Simulation summary

| crystal | symmetry | experiment | method | V/N [A^3/atom] |
|---|---|---|---|---|
| PtIn | Pnma, no. 62 | - | DFT (r2SCAN) | 18.6 |
| K4Ti2(PO4)F9 | P21/c | volume = 15.61 Å³/atom (298 K, diffraction) | DFT (r2SCAN) | 15.4 |
| Ni4PbSn | I4/mmm, no. 139 | - | DFT (r2SCAN) | 15.7 |
| AuVS2 | P-6m2 | AuVS2 (P63/mmc): volume = 16.49 Å³/atom (diffraction) | DFT-PBE | 17.0 |
| ZrIr5Al2 | P4/mmm | - | DFT (r2SCAN) | 14.5 |
| BaLaNi2N2 | Pmc21, no. 26 | - | DFT (r2SCAN) | 18.0 |
| Sr2OI2 | Ibam, no. 72 | volume = 31.09 Å³/atom (173 K, diffraction) | DFT (r2SCAN) | 32.1 |
| AgHg | P-3m1, no. 164 | - | DFT (r2SCAN) | 20.8 |
| NbP2 | Cmc21 | - | DFT (r2SCAN) | 16.2 |
| UAu2Pb | P63/mmc, no. 194 | - | DFT (r2SCAN) | 23.9 |
| Ca2O(OH)2 | P-3m1, no. 164 | - | DFT (r2SCAN) | 12.0 |
| ordered Hf0.5Ti0.5O2 | Cmm2, no. 35 | - | DFT (r2SCAN) | 11.6 |
| calcium peroxide | I4/mmm, no. 139 | - | DFT (r2SCAN) | 12.0 |
| SrMgNi3Zn | P-6m2, no. 187 | - | DFT (r2SCAN) | 16.4 |
| B2 iron monosilicide | - | - | DFT (r2SCAN) | 10.1 |
| HeMg12 | P-31m, no. 162 | - | DFT (r2SCAN) | 22.0 |